Simulation summary

* Cd3Sb5O14 (space group P1): DFT (r2SCAN) magnetic moment 0.00 μB per atom
* PtKCsP2 (space group Pc): DFT (r2SCAN) V/N 37.1 Å³ per atom
* OsReDy2B4 (space group Pmn21): DFT-PBE G-modulus 129 GPa, tensile modulus 320 GPa
* AuRbF4 (space group I4/mcm): DFT (r2SCAN) E_f -1.96 eV per atom
* NiLi2N (space group P6/mmm): DFT (r2SCAN) mass per unit volume 3.36 g/cm³, formation energy with respect to competing phases -3 meV per atom, energy of cohesion 3.54 eV per atom, DOS(E_F) 0.07 per eV per atom
* ZrCu3Cs2F12 (space group R-3m): hybrid DFT (HSE06) magnetic moment 0.06 μB per atom
* SnPdMn (space group F-43m): r2SCAN+rVV10 highest magnetic moment on any atom 4.12 μB, magnetization 0.79 T, absolute spin polarisation at the Fermi level 27 %, energy gain of the FM state over the most stable alternative spin configuration 59 meV per magnetic atom
* CoMn(BO3)2 (space group R-3): r2SCAN+U V/N 8.7 Å³ per atom
* AuNbTi2 (space group Ama2): DFT (r2SCAN) calculated E_g 0.00 eV
* Tl4PbSe3 (space group I4/mcm): hybrid DFT (HSE06) calculated E_g (direct) 0.20 eV; vs experiment: Tl4PbSe3 (tetragonal, P4/ncc): band gap 0.34 eV (single crystal, ellipsometry / UV-vis diffuse reflectance)
* GaZnNd2 (space group Fm-3m): DFT (r2SCAN) compression modulus 59 GPa
* NaH2P3O6F6 (space group Cmc21): r2SCAN+rVV10 mass per unit volume 2.10 g/cm³, formation energy with respect to competing phases 13 meV per atom, energy of cohesion 4.53 eV per atom
* EuB2O3F2 (space group P31m): r2SCAN+rVV10 mass per unit volume 5.56 g/cm³, energy of cohesion 6.35 eV per atom
* CoMnO4 (space group I41md): r2SCAN+U maximum altermagnetic spin splitting 0.32 eV, avg. altermagnetic splitting ΔE_avg 0.049 eV, stabilization energy of the best altermagnetic state over the best non-altermagnetic state 1.0 meV per magnetic atom
* Ti2BrCl3 (space group Ima2): r2SCAN+U+rVV10 calculated E_g (direct) 2.08 eV
* NiNd2BaO5 (space group Immm): r2SCAN+U V/N 14.9 Å³ per atom; vs experiment: volume 14.70 Å³/atom (diffraction)
* KCuVF7 (space group C2/c): r2SCAN+U highest magnetic moment on any atom 0.77 μB, magnetization 0.00 T, energy gain of the FM state over the most stable alternative spin configuration -21.3 meV per magnetic atom
* VO2 (space group Im-3m): r2SCAN+U highest magnetic moment on any atom 0.81 μB, magnetization 0.14 T, absolute spin polarisation at the Fermi level 100 %, energy gain of the FM state over the most stable alternative spin configuration 52 meV per magnetic atom
* LiInP2Se6 (space group P-31c), gap: G0W0, wavelength: 475, thickness: 500: r2SCAN+rVV10 with independent particles and G0W0's gap polarization anisotropy of the absorption onset 0.33 eV, abs. coeff. (475 nm) 0.16 per μm, theoretical maximum solar cell efficiency for a film 500 nm thick 5.8 %, high-frequency dielectric constant ε_∞ in the independent-particle approximation 6.96
* Hg2AsCl2 (space group C2/m): r2SCAN+rVV10 mass per unit volume 7.16 g/cm³, formation energy with respect to competing phases -8 meV per atom, energy of cohesion 2.03 eV per atom
* PdBa2TeO6 (space group Fm-3m): DFT (r2SCAN) highest magnetic moment on any atom 1.15 μB, magnetization 0.00 T, energy gain of the FM state over the most stable alternative spin configuration -174 meV per magnetic atom
* Mg9Pt4Ge (space group P63/mmc): DFT (r2SCAN) magnetic moment 0.00 μB per atom
* GeAsSe (space group P2221): r2SCAN+D4 V/N 26.4 Å³ per atom; vs experiment: GeAsSe (Pnna): volume 24.94 Å³/atom (diffraction)
* SrCaAsCl (space group R-3m): r2SCAN+rVV10 V/N 28.4 Å³ per atom